Nb4Mo (space group I4/m), -0.5% (001) biaxial strain / PET-OMAD-S (machine-learned potential) / energy difference ΔE with respect to the unstrained lattice: 0.664 meV atom⁻¹ / mean biaxial stress (tension positive): -1.250 GPa
Ba3Sr3As4P2 (space group P-62m) / MACE-MPA-0 (machine-learned potential) / B_0: 34 GPa
SrAgAsO4 (space group Cmcm) / DD-RSH-CAM / calculated energy band gap: 5.11 eV
β-beryllium monoxide, [110] axis strained uniaxially by +1% / PET-MAD-S 1.6 (machine-learned potential) (remark: without LO-TO splitting) / ω_max(Γ): 990 1/cm [measured: unstrained BeO (bromellite, P63mc): highest zone-centre phonon 1097 cm⁻¹ (Raman)]
ordered BeSiP1.5As0.5 (space group C2) / DFT (PBEsol) / V/N: 17.0 Å³/atom
ordered AgAlS0.5Se1.5 (space group C2), [100] axis strained uniaxially by +3.6% / DFT (r2SCAN) / energy difference ΔE with respect to the unstrained lattice: 4.267 meV atom⁻¹ / applied uniaxial stress (σ > 0 for tension): 1.675 GPa
HfZr4 (space group Immm), +2% biaxial strain in the (010) plane, other dimensions held / hybrid DFT (HSE06) / density of states N(E) averaged over approximately E_F ± 0.2 eV: 0.608 states/eV per atom / energy difference ΔE with respect to the unstrained lattice: 13.43 meV atom⁻¹ / mean biaxial stress (tension positive): 4.453 GPa
Ti4ZnC2Sb (space group P-6m2), keeping the Ti4AuC2Sb lattice / hybrid DFT (HSE06) / calculated energy band gap: 0.00 eV
In3PAs2 (space group I-4m2) / DFT-LDA / B_0: 63 GPa
Zr2TiAg (space group P4/mmm) / MS1 / density of states N(E) averaged over approximately E_F ± 0.2 eV: 0.821 states/eV per atom / average electron speed at the Fermi level: 2.432 10⁵ m/s
LiLa2RuO6 (space group P21/c) / DFT (r2SCAN) (remark: not the ground state; doubtful: differences from other cells or methods may come from unequal k-meshes, smearings or other settings) / maximum atom-resolved spin moment: 1.744 μB [measured: ordered moment 2.2 μB (for Ru, give or take 0.2, by neutron diffraction)]
Ti3TaO (space group Pm-3m) / DFT (PBEsol) / minimum optical phonon frequency ω_min at the Γ point (imaginary modes negative): 182.4 1/cm
Mn3Sn (space group Fm-3m) / DFT-LDA (remark: not the ground state) / total magnetic moment per atom: 1.96 μB/atom
ordered ZnSnAs1.5Sb0.5 (space group C2) / DFT (PBEsol) / ΔE_f: -0.11 eV/atom
B2NP (space group P-4m2) / PET-OMAD-S (machine-learned potential) / minimum optical phonon frequency ω_min at the Γ point (imaginary modes negative): 400.4 1/cm / κ_l,avg (300 K): 98.14 W/(m·K) / lattice thermal conductivity κ_⊥ (normal to c) at 300 K: 97.96 W/(m·K) / c-axis κ_lat at 300 K: 98.50 W/(m·K) / κ_l,avg (300 K, no isotope scattering): 103.2 W/(m·K)
Zn2Cd4SeTe5 (space group P3m1), +3% (0001) biaxial strain / r2SCAN50 / calculated energy band gap: 3.50 eV